Q: What does MACE-MPA-0 (machine-learned potential) give for Al₂Mn₂Ge (P3̄m1)?
A: The shear modulus (Hill average) is 54.24 GPa, the Young's modulus (Hill average) is 138.0 GPa, the elastic constant C11 is 175.4 GPa, the elastic constant C12 is 95.63 GPa, the elastic constant C13 is 37.31 GPa and the elastic constant C33 is 216.9 GPa.

Q: What does MACE-MPA-0 (machine-learned potential) give for NiCo₂W (P4/mmm)?
A: The shear modulus (Hill average) is 140.0 GPa, the Young's modulus (Hill average) is 357.4 GPa, the elastic constant C11 is 423.9 GPa, the elastic constant C12 is 186.4 GPa, the elastic constant C13 is 190.6 GPa and the elastic constant C33 is 418.8 GPa.

Q: What does SevenNet-l3i5 (machine-learned potential) give for Li2SrPbAs2 (P-3m1)?
A: The shear modulus (Hill average) is 22.34 GPa, the Young's modulus (Hill average) is 56.82 GPa, the elastic constant C11 is 75.77 GPa, the elastic constant C12 is 25.84 GPa, the elastic constant C13 is 29.23 GPa and the elastic constant C33 is 55.69 GPa.

Task: estimate the PET-OMAD-S (machine-learned potential) result for Al₃NPAs (P3m1).
Answer: shear modulus (Hill average) 37.11 GPa, Young's modulus (Hill average) 98.03 GPa, elastic constant C11 131.1 GPa, elastic constant C12 68.28 GPa, elastic constant C13 56.02 GPa and elastic constant C33 207.4 GPa

Task: estimate the PET-OMat-S (machine-learned potential) result for IrZrLiGe (F4̄3m).
Answer: shear modulus (Hill average) 67.80 GPa, Young's modulus (Hill average) 176.3 GPa, elastic constant C11 202.4 GPa, elastic constant C12 119.5 GPa, elastic constant C44 94.34 GPa and Poisson's ratio (Hill average) 0.300

Task: estimate the PET-OMAD-S (machine-learned potential) result for anti-NiAs-type NbN.
Answer: shear modulus (Hill average) 171.6 GPa, Young's modulus (Hill average) 431.0 GPa, elastic constant C11 504.8 GPa, elastic constant C12 194.6 GPa, elastic constant C13 178.5 GPa and elastic constant C33 535.0 GPa
Experimentally, NbN (hexagonal epsilon, P63/mmc) has a shear modulus of 201 GPa (ceramic, 300 K, ultrasonic measurements). Experimentally, NbN (hexagonal) has a Young's modulus of 480 GPa.

Q: What does DFT-PBEsol give for SnMgSeO₆ (P312)?
A: The shear modulus (Hill average) is 59.65 GPa, the Young's modulus (Hill average) is 154.0 GPa, the elastic constant C11 is 281.4 GPa, the elastic constant C12 is 130.3 GPa and the elastic constant C13 is 51.75 GPa.

Task: estimate the DFT-PBEsol result for Al₂ScLuO₆ (R3).
Answer: shear modulus (Hill average) 100.8 GPa, Young's modulus (Hill average) 253.8 GPa, elastic constant C11 376.7 GPa, elastic constant C12 170.3 GPa, elastic constant C13 87.63 GPa and elastic constant C33 219.9 GPa

Q: What does DFT-PBEsol give for ordered In₀.₂₅Ga₀.₇₅As₀.₇₅Sb₀.₂₅ (Pm)?
A: The shear modulus (Hill average) is 31.97 GPa, the Young's modulus (Hill average) is 81.24 GPa, the Poisson's ratio (Hill average) is 0.271, the Vickers hardness (empirical estimate) is 4.828 GPa, the longitudinal speed of sound in a polycrystal is 4.318 km/s and the transverse speed of sound in a polycrystal is 2.421 km/s.

Task: estimate the DFT-PBEsol result for AlGa₂BSb₄ (P4̄2m).
Answer: shear modulus (Hill average) 35.85 GPa, Young's modulus (Hill average) 89.99 GPa, elastic constant C11 98.12 GPa, elastic constant C12 44.05 GPa, elastic constant C13 43.69 GPa and elastic constant C33 92.13 GPa

Task: estimate the Stillinger-Weber (force field) result for ordered Cd₀.₇₅Hg₀.₂₅S₀.₅Se₀.₅ (R3m).
Answer: shear modulus (Hill average) 31.75 GPa, Young's modulus (Hill average) 80.73 GPa, elastic constant C11 104.3 GPa, elastic constant C12 37.77 GPa, elastic constant C13 34.39 GPa and elastic constant C33 107.5 GPa

Q: What does PET-OMat-S (machine-learned potential) give for Fe9Ge (C2/m)?
A: The shear modulus (Hill average) is 73.90 GPa, the Young's modulus (Hill average) is 188.3 GPa, the Poisson's ratio (Hill average) is 0.274, the longitudinal speed of sound in a polycrystal is 5.375 km/s, the transverse speed of sound in a polycrystal is 2.999 km/s and the elastic Debye temperature is 438.8 K.

Task: estimate the DFT-PBEsol result for MgV2S4O2 (Cm).
Answer: shear modulus (Hill average) 14.14 GPa, Young's modulus (Hill average) 35.66 GPa, highest zone-centre vibration of the computed cell 784.5 cm⁻¹, Poisson's ratio (Hill average) 0.261, longitudinal speed of sound in a polycrystal 3.922 km/s and transverse speed of sound in a polycrystal 2.231 km/s

Task: estimate the PET-OMat-S (machine-learned potential) result for Al₄HfSc (F4̄3m).
Answer: shear modulus (Hill average) 85.81 GPa, Young's modulus (Hill average) 201.7 GPa, elastic constant C11 221.4 GPa, elastic constant C12 44.68 GPa, elastic constant C44 84.15 GPa and Poisson's ratio (Hill average) 0.175

Task: estimate the PET-OMat-S (machine-learned potential) result for Co₃CdO₄ (R3̄m) (remark: not the ground state).
Answer: shear modulus (Hill average) 57.92 GPa, Young's modulus (Hill average) 153.8 GPa, elastic constant C11 227.9 GPa, elastic constant C12 112.6 GPa, elastic constant C13 108.2 GPa and elastic constant C33 225.8 GPa

Q: What does PET-OMat-S (machine-learned potential) give for ordered In₀.₆Ga₀.₄N (R3m)?
A: The shear modulus (Hill average) is 67.01 GPa, the Young's modulus (Hill average) is 172.0 GPa, the elastic constant C11 is 232.2 GPa, the elastic constant C12 is 82.66 GPa, the elastic constant C13 is 70.90 GPa and the elastic constant C33 is 277.8 GPa.

Task: estimate the PET-MAD-S 1.6 (machine-learned potential) result for Al₃Ta₄ (P6/mmm).
Answer: shear modulus (Hill average) 113.5 GPa, Young's modulus (Hill average) 280.0 GPa, elastic constant C11 338.5 GPa, elastic constant C12 123.8 GPa, elastic constant C13 60.10 GPa and elastic constant C33 408.1 GPa

Task: estimate the DFT-PBEsol result for In₂AgCuS₄ (I4̄).
Answer: shear modulus (Hill average) 20.74 GPa, Young's modulus (Hill average) 56.58 GPa, highest zone-centre vibration of the computed cell 314.9 cm⁻¹, energy of mixing from CuInS2 and AgInS2 in the I-42d structure 3.836 meV/atom, Poisson's ratio (Hill average) 0.364 and longitudinal speed of sound in a polycrystal 4.432 km/s

Task: estimate the MACE-MPA-0 (machine-learned potential) result for Pd₂CuV (I4̄m2).
Answer: shear modulus (Hill average) 65.81 GPa, Young's modulus (Hill average) 174.4 GPa, elastic constant C11 218.5 GPa, elastic constant C12 155.1 GPa, elastic constant C13 130.8 GPa and elastic constant C33 228.7 GPa

Q: What does PET-OMAD-S+D3(BJ) (machine-learned potential) give for SrAg2Te2 (I4/mmm)?
A: The shear modulus (Hill average) is 26.55 GPa, the Young's modulus (Hill average) is 69.63 GPa, the elastic constant C11 is 98.09 GPa, the elastic constant C12 is 39.55 GPa, the elastic constant C13 is 42.48 GPa and the elastic constant C33 is 110.1 GPa.

Q: What does PET-OMat-S+D3(BJ) (machine-learned potential) give for ZnBeS₂ (Pmc2₁)?
A: The shear modulus (Hill average) is 45.35 GPa, the Young's modulus (Hill average) is 115.8 GPa, the energy relative to the P-4m2 structure is -6.31 meV/atom, the Poisson's ratio (Hill average) is 0.277, the longitudinal speed of sound in a polycrystal is 6.501 km/s and the transverse speed of sound in a polycrystal is 3.612 km/s.

Q: What does PET-OMat-S (machine-learned potential) give for ordered Pd₃Te₁.₅Se₀.₅ (R3)?
A: The shear modulus (Hill average) is 26.24 GPa, the Young's modulus (Hill average) is 71.14 GPa, the highest zone-centre vibration of the computed cell is 192.9 cm⁻¹, the energy of mixing from Pd3Te2 and Pd3Se2 in the R32 structure is 0.756 meV/atom, the Poisson's ratio (Hill average) is 0.356 and the longitudinal speed of sound in a polycrystal is 3.695 km/s.

Task: estimate the SevenNet-l3i5 (machine-learned potential) result for AlB₂P₂Sb (P3m1).
Answer: shear modulus (Hill average) 57.22 GPa, Young's modulus (Hill average) 140.1 GPa, elastic constant C11 148.6 GPa, elastic constant C12 41.59 GPa, elastic constant C13 39.12 GPa and elastic constant C33 240.7 GPa

Task: estimate the PET-OMAD-S (machine-learned potential) result for Pb₇Ge₉ (P3m1).
Answer: shear modulus (Hill average) 14.45 GPa, Young's modulus (Hill average) 38.81 GPa, elastic constant C11 59.61 GPa, elastic constant C12 33.72 GPa, elastic constant C13 27.38 GPa and elastic constant C33 76.03 GPa

Task: estimate the MACE-MPA-0+D3(BJ) (machine-learned potential) result for ordered Cd₀.₅Hg₀.₅Se₀.₂₅S₀.₇₅ (C2).
Answer: shear modulus (Hill average) 12.09 GPa, Young's modulus (Hill average) 33.70 GPa, highest zone-centre vibration of the computed cell 266.1 cm⁻¹, energy of mixing from CdHgSe2 and CdHgS2 in the I-42d structure 1.128 meV/atom, Poisson's ratio (Hill average) 0.394 and longitudinal speed of sound in a polycrystal 3.323 km/s

Task: estimate the MACE-MPA-0 (machine-learned potential) result for ordered LiMg₀.₅Cd₀.₅Sb (P4̄m2).
Answer: shear modulus (Hill average) 14.10 GPa, Young's modulus (Hill average) 37.67 GPa, elastic constant C11 58.35 GPa, elastic constant C12 25.21 GPa, elastic constant C13 30.75 GPa and elastic constant C33 52.67 GPa

Q: What does DFT-PBEsol give for PbY₄Ge₇ (Cm)?
A: The shear modulus (Hill average) is 41.98 GPa, the Young's modulus (Hill average) is 105.9 GPa, the highest zone-centre vibration of the computed cell is 226.2 cm⁻¹, the energy of mixing from YGe2 and YPb2 in the Cmcm structure is 67.75 meV/atom, the Poisson's ratio (Hill average) is 0.261 and the longitudinal speed of sound in a polycrystal is 4.339 km/s.

Q: What does PET-MAD-S 1.6 (machine-learned potential) give for MgSrNI (P3̄m1)?
A: The shear modulus (Hill average) is 26.85 GPa, the Young's modulus (Hill average) is 69.21 GPa, the elastic constant C11 is 104.3 GPa, the elastic constant C12 is 42.39 GPa, the elastic constant C13 is 21.72 GPa and the elastic constant C33 is 111.8 GPa.

Q: What does DFT-PBEsol give for ordered Mg₀.₅Cd₀.₂₅Zn₀.₂₅S (P4̄m2)?
A: The shear modulus (Hill average) is 20.44 GPa, the Young's modulus (Hill average) is 55.34 GPa, the elastic constant C11 is 98.29 GPa, the elastic constant C12 is 35.43 GPa and the elastic constant C13 is 55.11 GPa.

Task: estimate the PET-OMat-S (machine-learned potential) result for Zr2WAu (Fm-3m).
Answer: shear modulus (Hill average) 51.61 GPa, Young's modulus (Hill average) 139.2 GPa, elastic constant C11 204.8 GPa, elastic constant C12 127.5 GPa, elastic constant C44 62.64 GPa and Poisson's ratio (Hill average) 0.349

Q: What does DFT-PBEsol give for PtTiSi (F4̄3m)?
A: The shear modulus (Hill average) is 74.03 GPa, the Young's modulus (Hill average) is 195.4 GPa, the elastic constant C11 is 247.1 GPa, the elastic constant C12 is 147.1 GPa, the elastic constant C44 is 96.29 GPa and the highest zone-centre vibration of the computed cell is 369.4 cm⁻¹.

Q: What does PET-OMat-S (machine-learned potential) give for NiTiZrSi₃ (Amm2)?
A: The shear modulus (Hill average) is 61.30 GPa, the Young's modulus (Hill average) is 158.5 GPa, the Poisson's ratio (Hill average) is 0.293, the longitudinal speed of sound in a polycrystal is 6.375 km/s, the transverse speed of sound in a polycrystal is 3.449 km/s and the elastic Debye temperature is 463.2 K.